Simulation summary

Crystal	Symmetry	experiment	Theory	Atomic volume [Å³ per atom]
magnesium metavanadate	No. 15	MgV2O6 (C2/m): volume = 11.28 Å³/atom (diffraction)	r²SCAN	13.5
CsK3Br4	P-6m2	-	r²SCAN	49.6
U4Os7Si6	No. 229	-	GGA-PBE	16.3
inverse spinel iron orthotitanate	No. 74	Fe2TiO4 (Fd-3m): volume = 11.14 Å³/atom (diffraction)	r2SCAN+U	11.2
Rb2Hf(BO3)2	No. 166	-	r²SCAN	13.8
Be2BrCl3	Pmn21	-	HSE	28.0
lead hexafluorosilicate	No. 166	-	r2SCAN+rVV10	11.8
monoclinic double perovskite Sr2CaMoO6	-	volume = 13.79 Å³/atom (diffraction)	r2SCANh	13.7
Gd5Ag2Au8In5	No. 139	-	r²SCAN	21.4
Ir6Ga2B	No. 87	-	GGA-PBE	13.9
RbNa3SnO3	No. 147	-	r²SCAN	22.6
scandium oxybromide	No. 59	volume = 20.36 Å³/atom (293 K, diffraction)	rev-vdW-DF2	20.3
AgHgOI	P21/c	-	r2SCAN+rVV10	23.3
EuZrNbB6	No. 183	-	r²SCAN	10.6
C6H8S3	No. 5	-	r2SCAN+D4	12.0
mercuric telluride	No. 62	HgTe (F-43m): volume = 33.85 Å³/atom (diffraction)	r2SCAN+D4	33.5